DFT results

## zinc-blende InSb
PET-OMAD-S (machine-learned potential) results
G_VRH: 23.44 GPa
aggregate Young's modulus Y (VRH): 60.59 GPa
elastic stiffness constant C11: 69.50 GPa
elastic stiffness constant C12: 38.18 GPa
elastic stiffness constant C44: 30.72 GPa
νH: 0.292
measured: shear modulus 24.2 GPa (zincblende, isotropic polycrystal average), Young's modulus 61.9 GPa (zincblende, isotropic polycrystal average), C11 67.2 GPa (single crystal, 298 K, adiabatic), C12 36.7 GPa (zincblende, 298 K), C44 30.2 GPa (cubic ZnS structure), Poisson's ratio 0.298 (isotropic average of measured elastic constants)

## AlBN2 (space group Pmn21), +3% biaxial strain in the (100) plane
r2SCAN meta-GGA results
distance from nitrogen to the furthest atom in its first coordination sphere: 1.921 Å
out-of-plane strain normal to (100): -1.266 %

## K3RbSeSO6 (space group No. 156)
r2SCAN meta-GGA results
volumetric mass density: 2.940 g cm⁻³
mean nearest-neighbour (NN) spacing: 2.044 Å
lattice constant a: 6.161 Å
c-axis lattice parameter: 7.041 Å
average nearest-neighbor distance around K (CN = 6): 3.013 Å
average nearest-neighbor distance around Rb (CN = 6): 2.698 Å

## MgMn4Sn (space group F-43m)
OFR2 results
V/N: 13.0 Å³ per atom

## AuAgLa2 (space group No. 166)
HSE06 hybrid DFT results
remark: without LO-TO splitting
ω_max(Γ): 109 1/cm

## NaLiSrBr4 (space group Cm), at 1 GPa
DD-RSH-CAM results
calculated bandgap energy: 7.31 eV

## IrCoAl2 (space group Fm-3m)
PBEsol+SOC results
electronic density of states near the Fermi level (within about 0.2 eV): 0.447 states/eV per atom

## ZrTe2 (space group No. 166), 1.5 GPa
DFT-LDA results
electronic density of states near the Fermi level (within about 0.2 eV): 0.322 states/eV per atom
average band velocity magnitude at EF: 5.137 10⁵ m/s

## W2HfSi6 (space group No. 21)
r2SCAN meta-GGA results
remark: doubtful
λ: 0.283
300 K electron mean free path: 9.290 nm

## ordered Ta0.5Nb0.5W3 (space group No. 65)
HSE06 hybrid DFT results
electronic density of states near the Fermi level (within about 0.2 eV): 0.263 states/eV per atom

## AlCuCo (space group No. 129)
optB86b-vdW+SOC results
electronic density of states near the Fermi level (within about 0.2 eV): 0.724 states/eV per atom
maximum local spin moment: 1.304 μ_B
magnitude of the largest atomic orbital magnetic moment: 0.049 μ_B

## SiSO (space group No. 24)
HSE06 hybrid DFT results
calculated bandgap energy: 4.75 eV

## Ta2AgCu5 (space group P4/mmm)
DFT (PBEsol) results
electronic density of states near the Fermi level (within about 0.2 eV): 0.361 states/eV per atom
G_VRH: 60.16 GPa
aggregate Young's modulus Y (VRH): 163.3 GPa
elastic stiffness constant C11: 317.4 GPa
elastic stiffness constant C12: 76.67 GPa
elastic stiffness constant C13: 175.9 GPa

## InPb2O3F (space group No. 129)
optB86b-vdW results
electron effective mass: 0.53 m0

## GaInCdSe2Te2 (space group No. 5), uniaxial [001] strain of -1.2%
r2SCAN meta-GGA results
V/N: 31.4 Å³ per atom

## Sc2NS (space group No. 166)
r2SCAN meta-GGA results
V/N: 14.3 Å³ per atom

## AgAlTe2 (space group I-42d), -1.6% biaxial strain in the (110) plane
DFT (PBEsol) results
E(ε) − E(0): 3.801 meV atom⁻¹
average in-plane stress (tensile positive): -1.271 GPa

## AlCdGeN3 (space group No. 4)
SevenNet-l3i5 (machine-learned potential) results
bulk modulus K: 158 GPa

## Te2Se (space group No. 160), (0001) in-plane biaxial strain of +2.4%, no out-of-plane cell relaxation
GW (G0W0 from HSE06) results
calculated bandgap energy: 0.58 eV

## Heusler InPd2Zr
DFT (PBEsol) results
remark: without LO-TO splitting
ω_max(Γ): 168 1/cm

## AlNaAsH (space group No. 186), uniaxial [11-20] strain of -1%
WC results
calculated smallest direct gap: 2.386 eV

## PdSrF6 (space group No. 225)
HSE06 hybrid DFT results
calculated smallest direct gap: 4.616 eV

## PbAlO3 (space group No. 162)
DFT (PBEsol) results
lowest zone-center optical phonon frequency (negative if imaginary): 73.65 1/cm
direction-averaged lattice contribution to the thermal conductivity at 300 K: 10.05 W/mK
lattice contribution to the thermal conductivity normal to the c axis at 300 K: 11.82 W/mK
κph ∥ c at 300 K: 6.508 W/mK
average lattice thermal conductivity of the isotopically pure crystal at 300 K: 10.06 W/mK

## Ir10MoTa (space group No. 12)
HSE06 hybrid DFT results
electronic density of states near the Fermi level (within about 0.4 eV): 0.465 states/eV per atom
MoIr5–TaIr5 mixing energy (Cmmm endmembers as reference): 0.069 meV atom⁻¹

## Pb3SeTe2 (space group No. 71)
DFT-LDA results
V/N: 31.2 Å³ per atom

## Ru2FeNb9 (space group No. 12)
r2SCAN meta-GGA results
polycrystalline longitudinal sound velocity: 5.864 km/s
shear sound speed (polycrystalline): 2.959 km/s
elastic Debye temperature θD: 388.2 K

## Mg5ZnSSe2Te3 (space group Pm)
PBEsol+D3(BJ) results
remark: doubtful: it includes the strain energy of another functional's geometry
Zn6SSe2Te3–Mg6SSe2Te3 mixing energy (Pm endmembers as reference): 19.34 meV atom⁻¹

## Ag2MgGeS4 (space group No. 121)
evGW@r²SCAN results
calculated bandgap energy: 2.51 eV

## CdPd5Se (space group No. 123), with the lattice vectors of Pd5InSe
r2SCAN meta-GGA results
room-temperature resistivity: 27.0 micro-ohm cm

## TaN (space group No. 109), +1.6% biaxial strain parallel to (001)
r2SCAN meta-GGA results
out-of-plane strain normal to (001): -0.701 %

## NbTaAsP3 (space group No. 1)
rev-vdW-DF2 results
remark: doubtful: it includes the strain energy of another functional's geometry
TaNbAs4–TaNbP4 mixing energy (Cm endmembers as reference): 9.424 meV atom⁻¹

## AlPdCaSi2 (space group No. 119)
r2SCAN meta-GGA results
V/N: 17.5 Å³ per atom